Simulation summary

Task: estimate the r2SCAN result for AsSeZr (space group Immm).
Answer: mean atomic volume 20.6 Å³ per atom

Q: What does HSE06+D3 give for magnesium ruthenium iodide (Mg3RuI8) (space group P63mc)?
A: The calculated minimum direct band gap is 2.92 eV, the crystal density is 5.36 g cm⁻³ and the formation energy ΔEcp relative to the most competing phases is -6 meV atom⁻¹.

Q: What does r2SCAN give for rubidium rhodium aluminum telluride (RbRh8Al6Te2) (space group P4/mmm)?
A: The enthalpy of formation is -0.99 eV atom⁻¹.

Q: What does r2SCAN give for Nb3Zn (space group P4/nmm)?
A: The bulk modulus K is 152 GPa.

Q: What does r²SCAN+D4 give for O15S2Te3 (space group P21/m)?
A: The crystal density is 4.45 g cm⁻³.

Task: estimate the r2SCAN result for Ta2Pt (space group P4/nmm).
Answer: modulus of elasticity in shear 78 GPa and Young's modulus E 210 GPa

Q: What does r2SCAN give for Zr3Al2Ge (space group Cmcm)?
A: The magnetic moment per atom is 0.00 μ_B/atom.

Q: What does r²SCAN+rVV10 give for LiN3O4·2H2O (space group C2/c)?
A: The crystal density is 1.92 g cm⁻³, the formation energy ΔEcp relative to the most competing phases is 154 meV atom⁻¹ and the atomisation energy per atom is 3.76 eV atom⁻¹.

Task: estimate the a learned potential, on a structure that the potential relaxed and DFT didn't result for CIn7La16MgRh15 (space group Cm).
Answer: mean atomic volume of the structure optimised with a machine-learned potential and not with DFT 22.73 Å³ per atom, MLIP formation energy (MLIP-relaxed structure, no DFT relaxation) -0.643 eV atom⁻¹ and MLIP energy above competing phases (MLIP-relaxed structure, no DFT relaxation) 77 meV atom⁻¹

Q: What does r²SCAN+U give for brannerite-type zinc metavanadate?
A: The modulus of elasticity in shear is 38 GPa and the Young's modulus E is 95 GPa.

Q: What does r2SCAN give for the (131) surface of Re2N3 (space group Cmcm)?
A: The electron work function is 5.28 eV.

Task: estimate the r2SCAN result for CsCl-type CdLa.
Answer: mean atomic volume 30.4 Å³ per atom
As measured, it has a volume of 29.66 Å³/atom (diffraction).

Task: estimate the r2SCAN result for the AlMgNaTe4Zn(110) surface (space group Pc).
Answer: surface energy per unit area 0.24 J/m2

Q: What does PBEsol give for tetragonal dysprosium pyrogermanate?
A: The bulk modulus K is 147 GPa.

Q: What does r2SCAN give for AsBe2N3 (space group Cmc21)?
A: The crystal density is 4.35 g cm⁻³, the formation energy ΔEcp relative to the most competing phases is -9 meV atom⁻¹ and the atomisation energy per atom is 4.83 eV atom⁻¹.

Task: estimate the r²SCAN+rVV10 result for the (210) face of magnesium mercury selenide (MgHg3Se4) (space group P-43m).
Answer: surface energy per unit area 0.37 J/m2